Simulation summary

formula, space group, system, experimental value, theory, calculated direct band gap [eV]
YTaO4, I41md, -, "YTaO4 (C2/c): optical gap 5.0 eV (single crystal, absorption edge from Tauc plots of polarized transmittance)", HSEsol, 5.055
Ca2LaTaO6, C2/m, -, -, HSE06, 5.171
2H-MoSSe, P63mc, "sheet, 3 layers", -, HSE06@PBE, 0.799
YScTe3, P21/m, "(010) surface, 8.4 Å film", -, HSE06, 1.722
MgZn2O3, P-3m1, "(10-10) surface, 10.4 Å film", "MgZn2O3 (alloy, P63mc): band gap 3.99 eV (film, optical transmission)", HSE12, 1.782
Mg2HfO4 (100) surface, C2/m, d_slab = 21.1 Å, -, HSE06, 5.594
magnesium orthovanadate (Mg3V2O8), R-3m, "(0001) facet, d_slab = 4.6 Å", "bulk Mg3V2O8 (Cmce): optical gap 3.85 eV (fundamental absorption boundary, optical absorption)", TASK, 1.212
Ba2SeTe, Pmmn, -, -, GW (G₀W₀@PBE), 2.598
GaAl4P4As (010) surface, Cm, d_slab = 3.9 Å, -, TASK, 3.240
LaInOSe2 (110) surface, Aem2, d_slab = 7.9 Å, -, HISS, 2.652
KScSe2, -, "(11-20)-oriented slab, slab thickness of about 14 Å, indexed in the ordered cell, K atoms nearest the surface replaced with Cs", -, HSE12, 2.771
Al3B2As5 (100) surface, Imm2, d_slab = 7.4 Å, -, HISS, 1.405
LiBeAs, P63mc, "(11-20) surface, 3.8 Å film", -, EV93, 1.167
Cs2AgCl7, I4/mmm, -, -, HSE06, 1.946
zinc diarsenide (ZnAs2), P43212, "(100) facet, d_slab = 8.0 Å", bulk ZnAs2 (P21/c): band gap 0.9 eV (298 K), HSE06, 0.970
NaSrAs, F-43m, "(110) surface, 7.6 Å film", -, HISS+SOC, 1.449
Zn2SnGeAs4 (100) surface, I-4, d_slab = 14.4 Å, -, HSEsol, 1.034
zinc oxide (ZnO), I4/m, "(110) facet, d_slab = 5.8 Å", "bulk ZnO (P63mc): band gap 3.44 eV (0 K, direct)", GW (G₀W₀@PBEsol), 4.037
K2NiF4-type strontium orthotitanate, -, -, -, HSE06, 3.758
Ca3InN3 (001) surface, Cmcm, d_slab = 5.0 Å, -, HISS, 1.681
Mo2S3Te, Pmc21, -, -, LDA, 1.215
Sr3SeTe2 (010) surface, Immm, d_slab = 13.0 Å, -, HSE06, 2.654
AgBGeO4 (100) surface, I-4, d_slab = 9.7 Å, -, LAK, 2.595
Mg2BN2Br, C2/c, "(010) surface, 9.9 Å film", -, HSE06, 3.473